Simulation summary

| Crystal | Symmetry | Case | Functional | Remark | Computed VBM–CBM gap [eV] | lab value |
|---|---|---|---|---|---|---|
| KHBr₂(112̄0) slab | P6₃/mmc | d_slab = 5.1 Å | HSE06 | - | 5.83 | - |
| strontium metavanadate (SrV₂O₆) | C2/m | - | HSE06 | - | 3.81 | - |
| W₂Ga₂Al₇(010) slab | C2/m | d_slab = 8.1 Å | HISS+SOC | - | 0.00 | - |
| MoPd2 | Cmcm | (100) surface, 4.1 Å film | HSE06 | - | 0.00 | - |
| K₂ZrCl₄Br₂ | I4/m | - | PBEsol | - | 3.23 | - |
| CaZn₄Al₂(101) slab | I4/mmm | d_slab = 8.2 Å | r2SCAN | - | 0.00 | - |
| Fe2Al | P-3m1 | (0001) surface, 10.2 Å film | PBEsol+DMFT | - | 0.00 | - |
| CdInSbSe(112̄0) slab | R3m | d_slab = 13.4 Å | HSEsol | - | 1.26 | - |
| SrRuTeO₆ | P312 | - | HISS | - | 3.04 | - |
| LuBiO₃(100) slab | Pnma | d_slab = 12.2 Å | WC | - | 2.30 | - |
| SrCu₂In₅(001) slab | C2/m | d_slab = 8.1 Å | r2SCAN | - | 0.00 | - |
| Li₂UN₂ | P3̄m1 | - | PBEsol+D4 | - | 0.00 | - |
| monoclinic Cu₂SiS₃(010) slab | - | d_slab = 5.5 Å | HSEsol | - | 0.48 | bulk Cu2SiS3 (Cc): band gap 2.56 eV (powder) |
| TlMnSbI₆ | P312 | - | HISS | - | 2.93 | - |
| Zn₅S₂Te₃(100) slab | I4̄m2 | d_slab = 8.2 Å | HSE06 | - | 2.38 | - |
| Tl₂CdGeS₄(001) slab | I4̄2m | d_slab = 16.2 Å | MGGAC | - | 0.00 | - |
| AuGa₂ | - | slab cut parallel to the (111) plane, roughly 10 Å in thickness, outermost Ga sites occupied by Zn | LDA | - | 0.00 | - |
| NiPtO₄ | P2/m | - | HSE12 | - | 2.07 | - |
| Zr3Ta2C5 | C2/m | - | r2SCAN | - | 0.00 | - |
| Sc₄PdCu₂Ga(101̄0) slab | R3̄m | d_slab = 5.3 Å | r2SCAN | - | 0.00 | - |
| SrCaAg₂As₂(112̄0) slab | P3̄m1 | d_slab = 4.5 Å | HISS | - | 1.01 | - |
| VRuNiGa(100) slab | I4̄m2 | d_slab = 3.8 Å | LDA | - | 0.00 | - |
| In3PAs2 | Imm2 | (100) surface, 6.4 Å film | HSE06 | - | 1.12 | bulk In3PAs2 (alloy, F-43m): band gap 0.7 eV (0 K, transmission edge and photoluminescence) |
| σ-nickel(II) pyrophosphate(010) slab | P2₁/c | d_slab = 9.8 Å | HISS | not the ground state | 5.70 | - |